First-principles data

Q: What does r²SCAN give for ScAgCoF6 (P321)?
A: The maximum local spin moment is 2.780 Bohr magnetons.

Q: What does GFN1-xTB (tight binding) give for zincblende gallium arsenide (F-43m, cubic) (+2% (110) biaxial strain, out-of-plane dimension fixed)?
A: The energy difference ΔE with respect to the unstrained lattice is 7.655 meV per atom and the average in-plane normal stress (+ tensile, − compressive) is 2.431 GPa.

Task: estimate the HSE result for ZnCdMg<sub>6</sub>O<sub>8</sub> (P4/mmm, tetragonal).
Answer: calculated minimum vertical band gap 4.962 eV

Q: What does PBE+D2 give for Si<sub>5</sub>Ge<sub>3</sub> (P-43m, cubic) (remark: without LO-TO splitting)?
A: The maximum zone-center phonon frequency (no LO-TO splitting) is 479 cm^-1.

Task: estimate the rev-vdW-DF2 result for HfNb2VC4 (R3m).
Answer: volume per atom 11.0 Å^3/atom

Q: What does GGA-PBEsol give for Ti<sub>5</sub>Ge<sub>3</sub> (P6<sub>3</sub>/mcm, hexagonal) (under biaxial strain of -3% in the (11-20) plane)?
A: The strain along the (11-20) plane normal is 2.048 %.

Task: estimate the GGA-PBEsol result for TiHf<sub>2</sub>GeO<sub>8</sub> (P2, monoclinic) (ε_[001] = -1.5%, uniaxial).
Answer: calculated minimum vertical band gap 3.045 eV

Q: What does LDA give for Al<sub>4</sub>B<sub>3</sub>P<sub>7</sub> (Cm, monoclinic) (remark: doubtful)?
A: The electron effective mass is 0.35 m0.

Q: What does r²SCAN give for Cd<sub>3</sub>Pb<sub>3</sub>S<sub>2</sub>Se<sub>4</sub> (P4mm, tetragonal) (under biaxial strain of +0.8% in the (110) plane)?
A: The calculated band-gap energy is 0.00 eV.

Q: What does GGA-PBEsol give for C14 Laves phase TiFe2 (P63/mmc)?
A: The density of states within about 0.4 eV of the Fermi energy is 1.258 states/eV per atom, the spin polarization near the Fermi level is -9.09 % and the maximum local spin moment is 0.726 Bohr magnetons.
Measurements on it find an ordered moment of 1.4 μB (for Fe, the largest, on the 6h site, at 4 K).

Q: What does r²SCAN give for cubic scandium nitride (pressure: 5 GPa)?
A: The cell length a is 4.476 Å, the density ρ is 4.366 g/cm^3, the ⟨d<sub>NN</sub>⟩ is 2.238 Å, the minimum first-shell distance around N is 2.238 Å, the longest N–neighbour distance in the first coordination sphere is 2.238 Å and the ΔV/V<sub>0</sub> is -2.222 %.
Measurements on ScN (B1, Fm-3m) at ambient pressure find a density of 4.21 g/cm³. Measurements on ScN (Fm-3m) at ambient pressure find a = 4.498 Å (powder X-ray diffraction).

Q: What does GGA-PBE give for Sn<sub>2</sub>GeSiO<sub>8</sub> (Cmm2, orthorhombic) (-3.6% (010) biaxial strain, out-of-plane dimension fixed)?
A: The electron effective mass is 0.28 m0.

Q: What does GGA-PBEsol give for LiPtSi (F-43m, cubic) (under biaxial strain of +3% in the (001) plane)?
A: The density ρ is 8.218 g/cm^3, the ⟨d<sub>NN</sub>⟩ is 2.474 Å, the minimum first-shell distance around Si is 2.474 Å, the longest Si–neighbour distance in the first coordination sphere is 2.474 Å and the strain along the (001) plane normal is -3.848 %.

Task: estimate the GGA-PBEsol result for nickel orthotellurate (R3, rhombohedral) (↑↓↑↓ spin stacking of (10-10) planes).
Answer: magnetization M 0.00 μ_B/atom

Task: estimate the HSE06@PBE result for a two-dimensional (2D) nanosheet of Sb₂SSeTe (in-plane εxx = εyy = +4.5%).
Answer: calculated minimum vertical band gap 1.453 eV

Q: What does PBE+D3(BJ) give for Sn<sub>3</sub>V<sub>2</sub>S<sub>8</sub>Se<sub>2</sub> (P3m1, trigonal) (under biaxial strain of +1.5% in the (0001) plane)?
A: The calculated band-gap energy is 0.00 eV.